DFT results

Compound; Symmetry; Case; measured; Functional; Volume [Å³ per atom]
C; Fd-3m; -; volume = 5.67 Å³/atom (313 K, diffraction); DFT-PBEsol; 5.6
gamma-TiAl; P4/mmm; at 20 GPa; -; EAM (force field); 15.0
CuAu-ordered InGaP2; P-4m2; -1.5% biaxial strain in the (001) plane; -; rev-vdW-DF2; 22.8
InAl₂N₃; I4̄m2; -; -; DFT-PBEsol; 12.0
Cd₂HgSSe₂; I4̄m2; -; -; PBEsol+D3; 26.6
V; Im3̄m; -; volume = 13.86 Å³/atom (diffraction); PET-OMat-S (machine-learned potential); 13.4
GeO₂; I4₁/amd; -; GeO2 (P42/mnm): volume = 9.23 Å³/atom (diffraction); rigid-ion Morse (force field); 10.2
AuCu3-type YIn3; Pm-3m; -; volume = 24.33 Å³/atom (diffraction); DFT-r2SCAN; 24.6
wurtzite ZnS; -; -; volume = 19.81 Å³/atom (diffraction); PET-OMat-S+D3(BJ) (machine-learned potential); 19.5
fcc Ir; Fm-3m; +3% biaxial strain in the (001) plane; unstrained Ir (Fm-3m): volume = 14.15 Å³/atom (diffraction); DFT (LDA); 14.5
monteponite (CdO); -; (111)-plane biaxial strain: +0.75%; unstrained CdO (Fm-3m): volume = 12.95 Å³/atom (diffraction); DFT-PBEsol; 13.0
hieratite (K₂SiF₆); -; -; volume = 14.47 Å³/atom (diffraction); DFT-PBEsol; 14.6
L12 LaPd₃; -; (001)-plane biaxial strain: -2.4%; unstrained LaPd3 (Pm-3m): volume = 18.98 Å³/atom (diffraction); DFT-PBEsol; 17.5
ordered Sc₀.₅Ga₀.₅N; R3̄m; -; -; DFT-PBE; 10.7
TaWMoRu; F4̄3m; -; -; DFT-PBEsol; 15.4
CoAl₃; P4/mmm; -; -; PET-OMAD-S (machine-learned potential); 13.8